Simulation summary

PBEsol run on Cu2MgSnS4 (space group I-4) finished: computed minimum direct band gap = 0.300 eV; vs experiment: Cu2MgSnS4 (I-4): band gap 1.55 eV (film, optical absorption)
HSE06 run on CsBa2O6At (space group R-3, no. 148) finished: frequency of the lowest Γ-point optical mode (negative values denote imaginary frequencies) = 63.38 cm^-1
BEEF-vdW run on D022 tantalum trialuminide, (001)-plane biaxial strain: +2% finished: frequency of the lowest Γ-point optical mode (negative values denote imaginary frequencies) = 154.0 cm^-1
SCAN0 run on Al4P3As (space group Amm2, no. 38), (010)-plane biaxial strain: -3% finished: computed bandgap = 2.52 eV